Simulation summary

Compound; Space group; Functional; Remark; Result; experiment
rhombohedral Zn2Al3CrS8; No. 166; DFT-PBE; -; "polycrystalline Poisson's ratio ν (Hill average) 0.275; longitudinal sound velocity vl (polycrystalline) 6.572 km/s; vt (polycrystal) 3.660 km/s; Debye temperature from elastic constants 460.9 K"; -
α-Ca; -; r2SCAN+D3(BJ); -; "polycrystalline Poisson's ratio ν (Hill average) 0.276; longitudinal sound velocity vl (polycrystalline) 4.505 km/s; vt (polycrystal) 2.504 km/s; Debye temperature from elastic constants 238.6 K"; Poisson's ratio = 0.31 (348 K), longitudinal speed of sound = 4180 m/s (fcc (A1), 348 K), transverse speed of sound = 2.49 km/s, Debye temperature = 230 K (fcc, 298 K, calorimetric)
cubic NaLi3TiSe4; No. 215; MACE-MPA-0 (machine-learned potential); -; "polycrystalline Poisson's ratio ν (Hill average) 0.359; longitudinal sound velocity vl (polycrystalline) 3.431 km/s; vt (polycrystal) 1.607 km/s; Debye temperature from elastic constants 180.7 K"; -
B1 HfN; -; DFT-r2SCAN; -; "polycrystalline Poisson's ratio ν (Hill average) 0.256; longitudinal sound velocity vl (polycrystalline) 6.044 km/s; vt (polycrystal) 3.461 km/s; Debye temperature from elastic constants 505.9 K"; Poisson's ratio = 0.25 (cubic), Debye temperature = 421 K (calorimetric)
L12 AlCo3; -; optB88-vdW; -; polycrystalline Poisson's ratio ν (Hill average) 0.397; -
cubic Fe; No. 225; DFT-r2SCAN; doubtful; "polycrystalline Poisson's ratio ν (Hill average) 0.253; longitudinal sound velocity vl (polycrystalline) 7.763 km/s; vt (polycrystal) 4.462 km/s; Debye temperature from elastic constants 686.5 K"; "Fe (Im-3m): transverse speed of sound = 3.23 km/s (polycrystal, 293 K); Fe (bcc, Im-3m): longitudinal speed of sound = 5800 m/s; Fe (cubic): Poisson's ratio = 0.2945 (298 K); Fe (phase not stated): Debye temperature = 453 K (32 to 95 K, calorimetric, fit over the temperature range)"
cubic Na2SbNbO6; No. 225; DFT-PBE; -; "polycrystalline Poisson's ratio ν (Hill average) 0.248; longitudinal sound velocity vl (polycrystalline) 8.088 km/s; vt (polycrystal) 4.681 km/s; Debye temperature from elastic constants 667.6 K"; -
zincblende AlN; -; PBEsol+D3; -; "polycrystalline Poisson's ratio ν (Hill average) 0.255; longitudinal sound velocity vl (polycrystalline) 10.50 km/s; vt (polycrystal) 6.021 km/s; Debye temperature from elastic constants 911.5 K"; "AlN (P63mc): longitudinal speed of sound = 10.45 km/s (ceramic, sintered, 1-2% porosity, typical value), Debye temperature = 1150 K (298 K); AlN (hexagonal, P63mc): Poisson's ratio = 0.25 (ceramic); AlN (wurtzite, P63mc): transverse speed of sound = 6333 m/s"
rock-salt TiC; Fm-3m; DFT-PBEsol; -; "polycrystalline Poisson's ratio ν (Hill average) 0.212; longitudinal sound velocity vl (polycrystalline) 10.21 km/s; vt (polycrystal) 6.168 km/s; Debye temperature from elastic constants 945.7 K"; Poisson's ratio = 0.19 (face centered cubic), longitudinal speed of sound = 10.12 km/s (ceramic, ultrasonic pulse-echo), transverse speed of sound = 6.1 km/s (ceramic, 96% dense, pulse-echo ultrasonic), Debye temperature = 923 K
rock-salt SnP; Fm-3m; DFT-PBE; -; "polycrystalline Poisson's ratio ν (Hill average) 0.282; longitudinal sound velocity vl (polycrystalline) 4.696 km/s; vt (polycrystal) 2.589 km/s; Debye temperature from elastic constants 307.2 K"; -
LiGaGe; F-43m; vdW-DF-C09; -; "polycrystalline Poisson's ratio ν (Hill average) 0.214; longitudinal sound velocity vl (polycrystalline) 4.789 km/s; vt (polycrystal) 2.888 km/s; Debye temperature from elastic constants 362.1 K"; -
cubic Ag; No. 225; rev-vdW-DF2; -; "polycrystalline Poisson's ratio ν (Hill average) 0.361; longitudinal sound velocity vl (polycrystalline) 3.691 km/s; vt (polycrystal) 1.720 km/s; Debye temperature from elastic constants 221.2 K"; Poisson's ratio = 0.37 (fcc), longitudinal speed of sound = 3.7 km/s (isotropic material), transverse speed of sound = 1.61 km/s (polycrystal, 295 K), Debye temperature = 215 K (fcc)
fcc Al; -; r2SCAN+rVV10; -; "polycrystalline Poisson's ratio ν (Hill average) 0.310; longitudinal sound velocity vl (polycrystalline) 7.220 km/s; vt (polycrystal) 3.786 km/s; Debye temperature from elastic constants 502.0 K"; Poisson's ratio = 0.34, longitudinal speed of sound = 6300 m/s, or 6.3 km/s (mean value), transverse speed of sound = 3.04 km/s (polycrystal, 295 K), Debye temperature = 428 K (fcc)
Ca3NP; Pm-3m; r2SCAN+rVV10; -; "polycrystalline Poisson's ratio ν (Hill average) 0.169; longitudinal sound velocity vl (polycrystalline) 7.375 km/s; vt (polycrystal) 4.654 km/s; Debye temperature from elastic constants 554.9 K"; -
diamond-cubic Ge; -; GFN1-xTB (tight binding); -; "polycrystalline Poisson's ratio ν (Hill average) 0.294; longitudinal sound velocity vl (polycrystalline) 4.796 km/s; vt (polycrystal) 2.592 km/s; Debye temperature from elastic constants 297.1 K"; Poisson's ratio = 0.28, longitudinal speed of sound = 5.41 km/s, transverse speed of sound = 3.207 km/s (cubic, 0 K), Debye temperature = 378 K (diamond)
osbornite (TiN); -; DFT-r2SCAN; -; "polycrystalline Poisson's ratio ν (Hill average) 0.218; longitudinal sound velocity vl (polycrystalline) 10.27 km/s; vt (polycrystal) 6.163 km/s; Debye temperature from elastic constants 959.1 K"; Poisson's ratio = 0.23 (298 K), longitudinal speed of sound = 9.4 km/s (Brillouin scattering), transverse speed of sound = 5.72 km/s (Brillouin scattering), Debye temperature = 636 K (B1, calorimetric, computed per mole of metal atoms only, low-temperature specific heat)
bcc Cs; -; DFT (LDA); -; polycrystalline Poisson's ratio ν (Hill average) 0.339; Poisson's ratio = 0.3 (bcc)
cubic ScAuGe; No. 216; DFT-r2SCAN; -; "polycrystalline Poisson's ratio ν (Hill average) 0.314; longitudinal sound velocity vl (polycrystalline) 4.431 km/s; vt (polycrystal) 2.307 km/s; Debye temperature from elastic constants 282.2 K"; -
cubic AgSe3; No. 229; revPBE+D3(BJ); -; "polycrystalline Poisson's ratio ν (Hill average) 0.358; longitudinal sound velocity vl (polycrystalline) 4.073 km/s; vt (polycrystal) 1.918 km/s; Debye temperature from elastic constants 235.6 K"; -
fcc Cu; -; DFT-PBE; -; "polycrystalline Poisson's ratio ν (Hill average) 0.336; longitudinal sound velocity vl (polycrystalline) 4.862 km/s; vt (polycrystal) 2.416 km/s; Debye temperature from elastic constants 352.7 K"; Poisson's ratio = 0.34 (fcc, 298 K), longitudinal speed of sound = 4660 m/s (ultrasonic), transverse speed of sound = 2.27 km/s (approximate), Debye temperature = 340 K (approximate)
orthorhombic IrCo2Ag; No. 47; DFT-PBEsol; -; "polycrystalline Poisson's ratio ν (Hill average) 0.277; longitudinal sound velocity vl (polycrystalline) 4.829 km/s; vt (polycrystal) 2.682 km/s; Debye temperature from elastic constants 377.4 K"; -
cubic FeRu3; No. 221; DFT-PBEsol; -; "polycrystalline Poisson's ratio ν (Hill average) 0.246; longitudinal sound velocity vl (polycrystalline) 6.763 km/s; vt (polycrystal) 3.927 km/s; Debye temperature from elastic constants 556.5 K"; -
rocksalt NaCl; -; DFT-PBEsol; -; "polycrystalline Poisson's ratio ν (Hill average) 0.254; longitudinal sound velocity vl (polycrystalline) 4.581 km/s; vt (polycrystal) 2.631 km/s; Debye temperature from elastic constants 310.2 K"; Poisson's ratio = 0.255 (isotropic average of measured elastic constants), longitudinal speed of sound = 4.6 km/s (halite), transverse speed of sound = 2.63 km/s (halite, isotropic polycrystal average), Debye temperature = 281 K (298 K, calorimetric, room temperature fit)
cubic CsAlS2; No. 227; DFT-PBE; -; "polycrystalline Poisson's ratio ν (Hill average) 0.348; longitudinal sound velocity vl (polycrystalline) 4.423 km/s; vt (polycrystal) 2.136 km/s; Debye temperature from elastic constants 222.4 K"; -
sphalerite-type CdTe; -; DFT-PBE; -; "polycrystalline Poisson's ratio ν (Hill average) 0.333; longitudinal sound velocity vl (polycrystalline) 3.111 km/s; vt (polycrystal) 1.557 km/s; Debye temperature from elastic constants 157.1 K"; Poisson's ratio = 0.4, longitudinal speed of sound = 3.4 km/s (zincblende, 300 K), transverse speed of sound = 1.7 km/s (zincblende, 300 K), Debye temperature = 158 K (sphalerite, best fit to thermal property data)
orthorhombic CoNi2Cu; No. 25; DFT-PBEsol; -; "polycrystalline Poisson's ratio ν (Hill average) 0.311; longitudinal sound velocity vl (polycrystalline) 5.958 km/s; vt (polycrystal) 3.120 km/s; Debye temperature from elastic constants 472.8 K"; -
cubic Co3NiAl4; No. 229; DFT-PBEsol; -; "polycrystalline Poisson's ratio ν (Hill average) 0.299; longitudinal sound velocity vl (polycrystalline) 6.943 km/s; vt (polycrystal) 3.717 km/s; Debye temperature from elastic constants 549.3 K"; -
cubic Ta; No. 229; DFT-PBEsol; -; "polycrystalline Poisson's ratio ν (Hill average) 0.357; longitudinal sound velocity vl (polycrystalline) 4.169 km/s; vt (polycrystal) 1.966 km/s; Debye temperature from elastic constants 253.0 K"; Poisson's ratio = 0.342 (fiber), longitudinal speed of sound = 4159 m/s (293 K), transverse speed of sound = 2.039 km/s (300 K, Hill average of single-crystal elastic constants), Debye temperature = 245 K (bcc, 298 K)
antiperovskite Ca3GeN; -; DFT-PBEsol; -; "polycrystalline Poisson's ratio ν (Hill average) 0.224; longitudinal sound velocity vl (polycrystalline) 5.993 km/s; vt (polycrystal) 3.574 km/s; Debye temperature from elastic constants 423.6 K"; -
rocksalt LiBr; -; DFT (LDA); -; "polycrystalline Poisson's ratio ν (Hill average) 0.232; longitudinal sound velocity vl (polycrystalline) 4.040 km/s; vt (polycrystal) 2.385 km/s; Debye temperature from elastic constants 295.7 K"; Poisson's ratio = 0.255 (NaCl structure, polycrystal, 298 K, Voigt-Reuss-Hill average of single-crystal constants, from single-crystal elastic constants), longitudinal speed of sound = 3.62 km/s (at 298 K), transverse speed of sound = 2.083 km/s (rock salt, 295 K, Hill average of single-crystal elastic constants, ultrasonic pulse), Debye temperature = 246.8 K (NaCl structure, from elastic constants, zero pressure)
face-centered cubic Au; -; optB88-vdW; -; "polycrystalline Poisson's ratio ν (Hill average) 0.439; longitudinal sound velocity vl (polycrystalline) 3.059 km/s; vt (polycrystal) 1.008 km/s; Debye temperature from elastic constants 130.3 K"; Poisson's ratio = 0.42, longitudinal speed of sound = 3.24 km/s (polycrystal, 295 K), transverse speed of sound = 1200 m/s, or 1.2 km/s (293 K, hard drawn), Debye temperature = 165 K (compiled low-temperature limit)
cubic Mn; No. 225; DFT-PBEsol; doubtful; "polycrystalline Poisson's ratio ν (Hill average) 0.306; longitudinal sound velocity vl (polycrystalline) 7.519 km/s; vt (polycrystal) 3.978 km/s; Debye temperature from elastic constants 607.3 K"; "Mn (A12, I-43m): longitudinal speed of sound = 5560 m/s, transverse speed of sound = 3.28 km/s; Mn (I-43m): Debye temperature = 400 K (moderate-temperature value); Mn (cubic): Poisson's ratio = 0.24"